[r2SCAN+rVV10] CuSiF6·4H2O [P2_1/c, monoclinic]: V/N = 8.6 Å³/atom [measured: volume 8.87 Å³/atom (296 K, diffraction)]
[r2SCAN] Li3Cu2Ge2 [R-3m, rhombohedral]: n(Cu 3d) per atom summed over filled states = 9.7, occupied Cu 3d band centre relative to E_F = -3.49 eV, n(Ge 4s) per atom summed over filled states = 1.6, occupied Ge 4s band centre relative to E_F = -8.72 eV, n(Ge 4p) per atom summed over filled states = 3.6, occupied Ge 4p band centre relative to E_F = -3.00 eV
[r2SCAN] Li2Sn3(P2O7)2 [P-1, triclinic]: Bader volume averaged over Li sites = 3.4 Å^3, Bader volume averaged over Sn sites = 22.3 Å^3, Bader volume averaged over P sites = 2.9 Å^3, Bader volume averaged over O sites = 16.6 Å^3
[r2SCAN] AlZr4Se8 [F-43m]: interband imaginary permittivity ε″ at 3 eV = 6.1, interband imaginary permittivity ε″ at 5 eV = 10
[r2SCAN] Sr2CuTaS5 [Cmc2_1, orthorhombic]: calculated E_gap = 0.00 eV
[r2SCAN+rVV10] KTl2CdCl5 [Immm, orthorhombic]: K-site V_zz = 0.71 ×10²¹ V/m², quadrupole asymmetry parameter for potassium = 0.96, K NQCC (absolute value) = 1.03 MHz, K NQR frequency ν_NQR (highest line) = 0.588 MHz, Tl-site V_zz = -7.64 ×10²¹ V/m², quadrupole asymmetry parameter for thallium = 0.27
[HSE06] K2Li3FeO4 [P2_1/c, monoclinic]: calculated smallest direct gap = 4.61 eV
[r2SCAN] Zr3Ru2RhGa3 [P-62m, hexagonal]: spectral position of the reflectivity minimum = 690 nm, reflectance at the local minimum of the reflection spectrum = 44 %
[r2SCAN+rVV10] La3SeS3 [R-3, rhombohedral]: S-site V_zz = -1.55 ×10²¹ V/m², quadrupole asymmetry parameter for sulfur = 0.91, S NQCC (absolute value) = 2.59 MHz, S NQR frequency ν_NQR (highest line) = 1.47 MHz
[r2SCAN+U shifted to the HSE06 gap] KAlVF6 [Imma, orthorhombic]: index of refraction along a at a wavelength of 589 nm = 1.42, index of refraction along b at a wavelength of 589 nm = 1.44, refractive index at 589 nm for light polarized along c = 1.42
[r2SCAN] Cu2ZnSnSeS3 [P1]: elastic tensor component C45 = 0.4 GPa, elastic tensor component C46 = 0.8 GPa, elastic tensor component C56 = 0.0 GPa
[r2SCAN+U] Y2CoTiO6 [P2_1/c, monoclinic]: B/G = 2.25, longitudinal acoustic velocity = 7.27 km s⁻¹, transverse wave speed c_T = 3.84 km s⁻¹, mean acoustic wave velocity = 4.29 km s⁻¹, Debye temperature θ_D = 568 K, minimum phonon thermal conductivity = 1.6 W/m·K
[r2SCAN] Ca2YZn4Si4 [Immm, orthorhombic]: incompressibility = 78 GPa
[r2SCAN+U] NiTi2O5 [Cmcm, orthorhombic]: modulus of rigidity = 74.7 GPa, modulus of elasticity in tension = 197 GPa, transverse contraction ratio = 0.32, density = 4.29 g/cm^3, bulk modulus under hydrostatic loading = 183 GPa, elastic anisotropy index Aᵁ = 0.22
[HSE06] Cs4Co3F10 [P-1]: calculated E_gap = 4.76 eV
[r2SCAN shifted to the HSE06 gap] RbLiMg(BH4)4 [Aea2, orthorhombic]: static index of refraction (electronic only) = 1.54, optical permittivity ε_opt = 2.36, refractive index at a wavelength of 589 nm = 1.55, birefringence in the long-wavelength limit = 0.020, optical anisotropy Δn (589 nm) = 0.022, Abbe number = 51